Computed values

crystal & symmetry & case & functional & remark & energy of formation [eV per atom] & observed \\
\hline
Al$_6$NP$_3$As$_2$ & Pm & - & DFT-PBEsol & - & -0.5 & - \\
Fr$_2$PdH$_4$ & I4/mmm & - & DFT-r2SCAN & - & -0.3 & - \\
Pt5InGe & P4/mmm & - & r2SCAN-L & - & -0.4 & - \\
PbGe2Si3N8 & Pm & - & MACE-MPA-0 (machine-learned potential) & - & -0.4 & - \\
RhCo$_2$Ni$_2$Al$_5$ & P4/mmm & - & TM & doubtful: the cell isn't fully relaxed & -0.7 & - \\
MgHg$_2$ZnTe$_4$ & R3m & - & PET-MAD-S 1.6 (machine-learned potential) & - & -0.3 & - \\
Cu2CdGeSe4 & Aem2 & - & SevenNet-l3i5 (machine-learned potential) & - & -0.3 & - \\
Ca$_3$Mg$_3$In$_2$Ga & P-62m & - & PET-OMAD-S (machine-learned potential) & - & -0.4 & - \\
Rb$_2$NbBr$_4$I$_2$ & I4/mmm & - & DFT-PBEsol & - & -1.3 & - \\
PbCd3Se2S2 & P1 & P1 order with 50% unlike pairs & rev-vdW-DF2 & doubtful: it includes the strain energy of another functional's geometry & -0.5 & - \\
Al$_2$GaP$_2$As & I4mm & - & PBEsol+D3 & doubtful: it includes the strain energy of another functional's geometry & -0.2 & - \\
In$_3$Al$_5$PAs$_7$ & Pm & - & DFT-r2SCAN & - & -0.5 & - \\
Zn5Se4Te & I4/mmm & - & DFT-PBEsol & - & -0.3 & - \\
LaCoAlGa & Cmc2$_1$ & - & DFT-PBEsol & - & -0.5 & - \\
TaB$_2$ & R-3m & - & TPSS & doubtful: it includes the strain energy of another functional's geometry & -0.7 & TaB2 (P6/mmm): formation enthalpy = -189 kJ/mol (at 298 K, by fluorine bomb calorimetry) \\
Ru$_3$Al$_2$B$_2$ & Cmmm & - & TM & - & -0.5 & - \\
SrPdBr$_6$ & R-3 & - & DFT-r2SCAN & - & -1.2 & - \\
Sb$_2$TeSe$_2$ & C2/m & - & vdW-DF2 & doubtful: it includes the strain energy of another functional's geometry & -0.1 & - \\
NbSnPtSe$_6$ & R3 & - & DFT-HSE06 & doubtful: it includes the strain energy of another functional's geometry & -0.5 & - \\
HfTa2W8 & C2/m & - & PET-MAD-S 1.6 (machine-learned potential) & - & 0.0 & - \\
NaGe$_6$ & Cmcm & - & PET-OMat-S (machine-learned potential) & - & 0.0 & - \\
W$_4$Pd$_5$Pt$_3$ & C2 & - & DFT-PBEsol & - & -0.2 & - \\
TaNbNi$_3$ & P4mm & - & DFT-PBEsol & - & -0.3 & - \\
Ni$_8$In & I4/mmm & ferromagnetic configuration & MS-B86bl & doubtful: it includes the strain energy of another functional's geometry & 0.0 & - \\
Nb$_3$B$_4$ & Immm & - & vdW-DF & - & -0.7 & - \\
RbMgNaTe$_2$ & I-4m2 & - & DFT-HSE06 & - & -1.1 & - \\
TiAg$_3$ & Fm-3m & - & DFT-r2SCAN & - & 0.1 & - \\
YVIr$_2$Sb$_2$ & Pmn2$_1$ & - & PET-MAD-S 1.6 (machine-learned potential) & - & -0.7 & - \\
Ta2S8ICl & C2 & - & rev-vdW-DF2 & - & -0.7 & - \\
Cu$_5$Sn & C2/m & - & DFT-PBEsol & - & 0.0 & - \\
Ge$_2$SnC$_2$ & C2/m & - & DFT-PBEsol & - & 0.6 & - \\
Sr$_2$Ni$_2$SiGe$_5$ & Amm2 & - & DFT-PBEsol & - & -0.5 & - \\